First-principles data

Formula & Symmetry & Functional & ΔHf [eV atom⁻¹] & lab value \\
\hline
Mn2Fe & I4/mmm & r²SCAN & 0.1 & - \\
HfTi2Ni2Pd2As4 & Pm & r²SCAN & -0.8 & - \\
La3BiAsO & P21/m & r2SCAN+rVV10 & -2.1 & - \\
Sr4Zn6F19 & I23 & r²SCAN & -3.1 & - \\
Zr5CoAu2 & Pbam & r²SCAN & -0.4 & - \\
CrSn3(PO4)6 & R3 & r²SCAN & -2.1 & - \\
Ta5Ga3 & I4/mcm & r²SCAN & -0.3 & formation enthalpy = -226.4 kJ/mol (powder, direct synthesis calorimetry at 1373 K) \\
LaBi7Ti6O24 & P1 & r²SCAN & -2.5 & - \\
Y3Cu3Al8 & Immm & r²SCAN & -0.4 & - \\
Na6CdI8 & Fm-3m & r2SCAN+rVV10 & -1.3 & - \\
Mn2Zn11 & I-43m & r²SCAN & -0.1 & - \\
Ca5CdSe6 & C2/m & r2SCAN+rVV10 & -2.0 & - \\
LaMgPt2Ga & I-4m2 & r²SCAN & -1.0 & - \\
YNi4Zn8 & I4/mmm & r²SCAN & -0.3 & - \\
FrK2Cu3P2 & R-3m & r2SCAN+rVV10 & -0.4 & - \\
SnO(SeO3) & Ima2 & r²SCAN & -1.2 & - \\
Zr3SbS8 & R-3m & r2SCAN+rVV10 & -1.4 & - \\
Ca5Cu2Au & I4/mcm & r²SCAN & -0.3 & - \\
Ti9Cr4Co & P63/mmc & r²SCAN & 0.0 & - \\
Zn3Fe8GaO16 & Pm & r2SCAN+U & -1.7 & - \\
LaNiZn11 & C2/m & r²SCAN & -0.2 & - \\
Y2S3 & C2/m & r2SCAN+rVV10 & -2.4 & Y2S3 (P21/m): formation enthalpy = -1180 kJ/mol, or -2.446 eV/atom (298 K) \\
RbLaSe4 & P4/nbm & r2SCAN+rVV10 & -1.4 & - \\
HgScCl3 & R-3 & r2SCAN+rVV10 & -1.9 & - \\